YPb2TaO6 [Amm2], uniaxial strain ε = +3% along [010] by PET-OMAD-S (machine-learned potential) -> volume per atom 15.5 Å^3/atom
Ge by DFT (PBE) -> isotropic shear modulus μ (Hill approximation) 44.20 GPa, VRH-averaged elastic modulus E 106.5 GPa, c11 104.5 GPa, c12 37.84 GPa, c44 53.39 GPa, Poisson's ratio (Voigt–Reuss–Hill average) 0.204 [observed: shear modulus 53 GPa, Young's modulus 131.1 GPa (298 K), C11 128.5 GPa, C12 48.3 GPa (single crystal, 298 K), C44 68 GPa (diamond, 300 K), Poisson's ratio 0.279]
TiTaVSi6 [P2], -3% (001) biaxial strain, out-of-plane dimension fixed by AM05 -> near-Fermi-level density of states (DOS, window half-width ≈ 0.2 eV) 0.263 states/eV per atom, E_strained − E_unstrained 41.20 meV atom⁻¹, mean biaxial stress (tension positive) -17.43 GPa
MgSnN2 [R3m], under an applied pressure of 2.5 GPa by DFT (PBE) -> frequency of the lowest Γ-point optical mode (negative values denote imaginary frequencies) 119.8 cm⁻¹
CsBiF4 [R-3m] by DFT (PBEsol) -> m_h* (harmonic average over directions) 1.839 mₑ
Ag by SevenNet-l3i5 (machine-learned potential) -> polycrystalline longitudinal sound velocity 3.508 km/s, transverse acoustic velocity v_T in polycrystalline form 1.476 km/s, elastic Debye temperature θ_D 189.4 K [observed: longitudinal speed of sound 3.7 km/s, transverse speed of sound 1.61 km/s (polycrystal, 295 K), Debye temperature 210 K (calorimetric, from specific heat at very low temperatures)]
YGa2Al2N5 [Cm] by PET-OMAD-S+D3(BJ) (machine-learned potential) (remark: without LO-TO splitting) -> highest Γ-point phonon frequency 730 cm⁻¹
Hf2ZrSiO8 [I-4m2], -0.75% biaxial strain in the (001) plane by vdW-DF-cx -> theoretical min. direct gap 4.267 eV
GaI3, isolated sheet by DFT (PBE) -> average nearest-neighbor distance 2.820 angstrom, vertical height h between the lowest and highest atoms 3.268 angstrom, unit cell dimension a 7.137 angstrom, average Ga-site bond length (6 nearest neighbors) 2.820 angstrom
GaNbO4 [C2/m], biaxially strained by -0.75% in the (010) plane by DFT (PBEsol) -> volume per atom 12.3 Å^3/atom [observed: unstrained GaNbO4 (C2): volume 12.59 Å³/atom (diffraction)]
NbVN2 [Pmm2], +1.6% (001) biaxial strain, out-of-plane dimension fixed by DFT (PBE) (remark: without LO-TO splitting) -> highest Γ-point phonon frequency 593 cm⁻¹
CaMg2Pb [P4/mmm] by DFT (r2SCAN) -> near-Fermi-level density of states (DOS, window half-width ≈ 0.2 eV) 0.521 states/eV per atom, mean magnitude of the group velocity on the Fermi surface 7.120 10⁵ m/s